Computed values

1. Co2 Ge1 Ni1 Si1 in P-6m2, hexagonal: SevenNet-l3i5 (machine-learned potential) average volume per atom 12.4 Å^3/atom
2. Al3 In1 N4 in Cm, monoclinic: PBEsol average volume per atom 11.6 Å^3/atom
3. InGa2AlO6 in Cm, +3% uniaxial strain along [010]: r²SCAN m_e* 0.28 m0
4. Ge3 Ni2 Pt2 Si1 in Pm, monoclinic, +3% biaxial strain in the (010) plane: SevenNet-0 (machine-learned potential) energy difference ΔE with respect to the unstrained lattice 5.205 meV atom⁻¹, mean in-plane stress (negative in compression) 1.953 GPa
5. As7 Sb1 in Pm, monoclinic, +1.5% biaxial strain in the (100) plane: PBE+D3(BJ) lattice constant a 6.611 angstrom, b-axis length 3.909 angstrom, unit-cell parameter c 7.308 angstrom, density ρ 5.999 g/cm3, average nearest-neighbor distance 2.554 angstrom, smallest first-neighbour distance of antimony 2.692 angstrom
6. A15 Nb3Ir, -2.4% biaxial strain in the (001) plane: r²SCAN average volume per atom 16.5 Å^3/atom [expt.: unstrained Nb3Ir (Pm-3n): volume = 16.89 Å³/atom (diffraction)]
7. Bi1 Mn1 in P6_3/mmc, hexagonal, -0.75% biaxial strain in the (11-20) plane: PBE electronic DOS in a window of about ±0.2 eV centered on the Fermi energy 0.479 states/eV per atom, mean Fermi velocity ⟨v_F⟩ 5.165 10⁵ m/s, degree of spin polarisation around E_F -5.90 %, maximum spin magnetic moment on a single atom 3.669 μB, energy difference ΔE with respect to the unstrained lattice 0.462 meV atom⁻¹, mean in-plane stress (negative in compression) -0.512 GPa [expt.: Bi1 Mn1 (P63/mmc): ordered moment = 3.9 μB (for Mn, at 5 K, by neutron diffraction, on a single crystal)]
8. Ag: PET-MAD-S 1.6 (machine-learned potential) bulk modulus K 84 GPa [expt.: bulk modulus = 101.2 GPa (single crystal, from literature single-crystal elastic constants)]
9. AuCuSn8 in C222, -0.5% uniaxial strain along [010]: PBE (remark: doubtful: the k-mesh, or the interpolation on it, may be too coarse) lattice constant a 6.666 angstrom, unit-cell parameter c 6.541 angstrom, density ρ 7.904 g/cm3, average nearest-neighbor distance 2.821 angstrom, smallest first-neighbour distance of tin 2.802 angstrom, longest Sn–X distance (X = first-shell neighbor) 3.121 angstrom
10. hcp Cu: PBE minimum optical phonon frequency ω_min at the Γ point (imaginary modes negative) 107.9 1/cm
11. Ga1 Li3 Sr1 Te4 in P-43m, cubic: PBE heat of formation -0.74 eV/atom
12. Ti2CoCu in P4/mmm, -2% biaxial strain in the (100) plane: EAM (force field) average volume per atom 14.4 Å^3/atom